When monoclinic Sc₃BrCl₂I₆ in Cm, #8 is calculated with HSE06+D3(BJ), the cell volume per atom is 39.4 A^3/atom.
We ran PBEsol+D3 on orthorhombic InSe in Pnnm, #58 (remark: doubtful: it relaxed to a cell whose proportions differ from the given one's by over 8%) and found that its cell volume per atom is 25.2 A^3/atom.
When Tl2SnPbSe3 in Cm is calculated with DFT (PBEsol), the cell volume per atom is 28.9 A^3/atom.
We ran mBEEF on trigonal ordered Mg₀.₇₅Zn₀.₂₅O in P3m1, #156 (-0.75% (0001) biaxial strain) and found that its cell volume per atom is 11.8 A^3/atom.
We ran DFT (PBEsol) on orthorhombic B₄NAs₃ in Pmm2, #25 and found that its cell volume per atom is 11.4 A^3/atom.
We ran hybrid DFT (HSE06) on tetragonal CaNi₂Sn₂O₇ in I4/mmm, #139 (remark: not the ground state) and found that its cell volume per atom is 11.7 A^3/atom.
We ran DFT (r2SCAN) on cubic MgRh₂Ga in Fm3̄m, #225 and found that its cell volume per atom is 13.9 A^3/atom.
We ran DFT (r2SCAN) on rhombohedral ZnAl₄Sb₄S in R3m, #160 and found that its cell volume per atom is 27.7 A^3/atom.
When RbScSbH in P3m1 is calculated with GAM, the cell volume per atom is 33.2 A^3/atom.
When monoclinic MgGeN₂O₈ in C2/m, #12 is calculated with DFT (PBEsol), the cell volume per atom is 9.5 A^3/atom.
We ran hybrid DFT (HSE06) on orthorhombic ordered Zr₀.₅Ti₀.₅O₂ in Pmc2₁, #26 and found that its cell volume per atom is 18.5 A^3/atom.
We ran PET-MAD-S 1.6 (machine-learned potential) on orthorhombic K₂CuBr in Cmcm, #63 and found that its cell volume per atom is 34.7 A^3/atom.
When monoclinic NaLi₃Be₂Te₄ in Cm, #8 is calculated with hybrid DFT (HSE06), the cell volume per atom is 23.0 A^3/atom.
We ran DFT (r2SCAN) on hexagonal MgTa₃B₈ in P6/mmm, #191 and found that its cell volume per atom is 9.2 A^3/atom.
We ran DFT (PBEsol) on orthorhombic Mg₂PN₃ in Cmc2₁, #36 (-1% (100) biaxial strain) and found that its cell volume per atom is 10.7 A^3/atom. As measured, unstrained Mg2PN3 (Cmc21) has a volume of 10.87 Å³/atom (diffraction).
We ran hybrid DFT (HSE06) on cubic Rb₂ScAgCl₆ in Fm3̄m, #225 and found that its cell volume per atom is 28.5 A^3/atom.